Simulation summary

TlPt$_6$Mg$_5$ (P4/mmm)
functional: r2SCAN
formation enthalpy: -0.75 eV/atom

KCuHfS3 (P21/m)
functional: the study of doping limits (r2SCAN, against HSE06's band edges)
p-type dopability limit above the valence band edge: -0.83 eV
depth of the n-type pinning level below the bottom of the conduction band: -0.01 eV

Ti9Ta3Sn3C8As3 (Pm)
functional: r2SCAN
average surface energy of the equilibrium crystal shape: 0.49 J/m^2
area fraction of the dominant facet family in the Wulff shape: 79 %
flatness of the equilibrium crystal shape: 6.86
elongation of the equilibrium morphology: 1.06
Wulff crystal sphericity: 0.52
5 nm particle formation energy: -0.697 eV/atom

AlCoY (Imma)
functional: r2SCAN
remark: the magnetic order is undecided
maximum local magnetic moment: 1.41 μB
μ$_{0M}$: 0.00 T
magnitude of the spin polarization at the Fermi level: 0.00 %
energetic preference for ferromagnetism over the lowest-lying alternative ordering: -1 meV per magnetic atom

Zn$_2$Mg$_5$O$_7$ (Pmmn)
functional: r2SCAN
incompressibility: 174 GPa

ZnSc3InGa4TiO15 (C2/m)
functional: r2SCAN
static k value: 37.8

Ga$_3$RbTe$_4$ (P2/m)
functional: r2SCAN+rVV10
magnetization M: 0.00 μB/atom

Pd3Te2 (I4132)
functional: r2SCAN
modulus of rigidity: 25 GPa
E: 69 GPa

MgCaS$_2$ (R$\bar{3}$m)
functional: r2SCAN
ε$_{elec}$ from r2SCAN: 4.81

Ti5W4Al2B4C5 (P63/mmc)
functional: r2SCAN
modulus of rigidity: 169 GPa
E: 414 GPa

Sn$_7$PdCs$_8$I$_8$O$_{48}$ (P312)
functional: r2SCANh
magnetization M: 0.00 μB/atom

Ir$_8$CuO$_{18}$ (P2/m)
functional: r2SCAN
remark: the magnetic order is undecided
maximum local magnetic moment: 0.25 μB
μ$_{0M}$: 0.00 T
magnitude of the spin polarization at the Fermi level: 0.00 %
energetic preference for ferromagnetism over the lowest-lying alternative ordering: -3 meV per magnetic atom

In$_2$ZnSiP$_4$ (I$\bar{4}$)
functional: HISS
HISS-predicted energy gap: 2.34 eV
calculated HISS minimum direct gap minus fundamental gap: 0.00 eV

BaSr2SiO5 (I4/mcm)
functional: an estimate of Ce³⁺'s light (PBEsol ΔSCF and a learned potential's force constants)
estimated Stokes shift of the Ce³⁺ emission: 0.32 eV
predicted full width at half maximum of each of the two Ce³⁺ emission sub-bands at room temperature: 232 meV

Y$_3$O$_3$TeI (P4/nmm)
functional: HSE06
calculated bandgap energy: 1.67 eV

AlGa$_6$As$_4$Te$_4$ (F$\bar{4}$3m)
functional: r2SCAN+rVV10
atomic volume: 26.2 Å³/atom

Ta$_2$Ca$_4$O$_9$ (P$\bar{3}$c1)
functional: HSE06
calculated lowest direct bandgap: 6.28 eV

β-silver iodide (P6$_3$mc)
functional: DD-RSH-CAM with spin-orbit coupling
calculated bandgap energy: 3.28 eV
lab value: band gap 2.8 eV (wurtzite, 300 K)

Sc6TeO12 (R-3)
functional: r2SCAN
formation enthalpy: -3.33 eV/atom

KLiMnAs2O6 (P2_1, monoclinic)
functional: r2SCANh
maximum local magnetic moment: 4.05 μB
μ$_{0M}$: 0.00 T
energetic preference for ferromagnetism over the lowest-lying alternative ordering: -3 meV per magnetic atom

Sn$_{11}$RhMg$_5$TlO$_{30}$ (Cm)
functional: HSE06
magnetization M: 0.00 μB/atom

CoHf$_{10}$Sb$_5$ (I422)
functional: r2SCAN
incompressibility: 130 GPa

CdZnTe2 (Pna21), (100) surface
functional: r2SCAN+rVV10
γ$_{surf}$: 0.36 J/m^2

phosphorus pentoxide (Fdd2)
functional: GW (G₀W₀@r2SCAN)
calculated bandgap energy: 9.77 eV
lab value: P2O5 (amorphous): optical gap 8.6 eV (UV absorption edge)